First-principles data

We ran r2SCAN meta-GGA on MgSiAsP (space group I2$_{1}$2$_{1}$2$_{1}$) and found that its volume is 22.1 Å³ per atom.

We ran r2SCAN meta-GGA on HgHfO3 (space group R-3c) and found that its volume is 13.0 Å³ per atom.

We ran HSE06 hybrid DFT on TlPbF3 (space group R3c) and found that its volume is 21.0 Å³ per atom.

When CsCuZrSe$_{3}$ (space group Cmcm) is calculated with r2SCAN+rVV10, the volume is 26.4 Å³ per atom. Experimentally, it has a volume of 26.32 Å³/atom (153 K, diffraction).

We ran r2SCAN meta-GGA on Y$_{2}$RuIn (space group Fm$\bar{3}$m) and found that its volume is 22.8 Å³ per atom.

We ran r2SCAN meta-GGA on CsNbWO$_{6}$ (space group Cc) and found that its volume is 15.8 Å³ per atom.

When CsOH (space group Cmc21) is calculated with r2SCAN+rVV10, the volume is 17.8 Å³ per atom.

We ran r2SCAN+rVV10 on RbNaTe (space group P$\bar{6}$2m) and found that its volume is 35.9 Å³ per atom.

We ran r2SCAN meta-GGA on ThRu$_{2}$SiC (space group Cmcm) and found that its volume is 15.8 Å³ per atom.

We ran r2SCAN meta-GGA on TlPbSe$_{2}$ (space group Cmmm) and found that its volume is 28.8 Å³ per atom.

When ScAl$_{2}$Si$_{2}$ (space group P$\bar{3}$m1) is calculated with r2SCAN meta-GGA, the volume is 18.5 Å³ per atom.

When NaBiSn$_{2}$Te$_{4}$ (space group Cmmm) is calculated with r2SCAN+rVV10, the volume is 31.9 Å³ per atom.

When HgScAsI$_{2}$ (space group R3m) is calculated with r2SCAN+rVV10, the volume is 30.5 Å³ per atom.

We ran r2SCAN meta-GGA on Ti$_{2}$BeGe$_{2}$ (space group P4/mbm) and found that its volume is 14.8 Å³ per atom.

When Sn2SeS (space group Pmn21) is calculated with vdW-DF3-opt2, the volume is 25.8 Å³ per atom.

We ran r2SCAN+rVV10 on RbScSn$_{2}$O$_{6}$ (space group C2/m) and found that its volume is 14.9 Å³ per atom.

When KLaTe$_{2}$ (space group R$\bar{3}$m) is calculated with r2SCAN+rVV10, the volume is 38.4 Å³ per atom. In experiments on it, the volume is 38.36 Å³/atom (diffraction).

When zinc fluoride (ZnF$_{2}$) (space group Pnma) (spin polarization neglected) is calculated with r2SCAN meta-GGA, the volume is 12.1 Å³ per atom. In experiments on ZnF2 (P42/mnm), the volume is 11.55 Å³/atom (diffraction).

We ran r2SCAN meta-GGA on Ag2SrSiTe4 (space group I222) and found that its volume is 31.0 Å³ per atom.

We ran r2SCAN meta-GGA on LuFe$_{2}$Ge$_{2}$ (space group I4/mmm) and found that its volume is 16.1 Å³ per atom.

We ran r2SCAN meta-GGA on calcium thorium phosphate (CaTh(PO$_{4}$)$_{2}$) (space group Pc) and found that its volume is 12.1 Å³ per atom.

We ran r2SCAN meta-GGA on C15 NbBe$_{2}$ and found that its volume is 11.6 Å³ per atom.

We ran r2SCAN meta-GGA on CsPt4Ge4 (space group I4/m) and found that its volume is 20.6 Å³ per atom.

We ran r2SCAN meta-GGA on chromium phosphide (CrP) (space group Pnma) and found that its volume is 13.9 Å³ per atom. In the lab, it shows a volume of 12.47 Å³/atom (diffraction).

When Sn$_{3}$SiS$_{2}$F$_{6}$ (space group P31m) is calculated with r2SCAN+rVV10, the volume is 17.5 Å³ per atom.

We ran r2SCAN+rVV10 on Hg$_{3}$Nb$_{2}$O$_{2}$F$_{8}$ (space group P1) and found that its volume is 16.3 Å³ per atom.

When α-PdCl2 (space group Pnnm) is calculated with r2SCAN+rVV10, the volume is 22.4 Å³ per atom. Measurements on it find a volume of 23.33 Å³/atom (diffraction).

When half-Heusler TiIrAs is calculated with r2SCAN meta-GGA, the volume is 17.1 Å³ per atom.

When LiTeF5 (space group C2) is calculated with DFT-LDA, the volume is 13.3 Å³ per atom.

When titanium disulfide (TiS$_{2}$) (space group R$\bar{3}$m) is calculated with r2SCAN+D4, the volume is 21.4 Å³ per atom. Measurements on TiS2 (C2/m) find a volume of 39.12 Å³/atom (diffraction).

When Heusler LiNi$_{2}$Sn is calculated with r2SCAN meta-GGA, the volume is 13.1 Å³ per atom. In the lab, it shows a volume of 13.25 Å³/atom (diffraction).

We ran r2SCAN+rVV10 on CsK2BP2 (space group I4/mmm) and found that its volume is 33.5 Å³ per atom.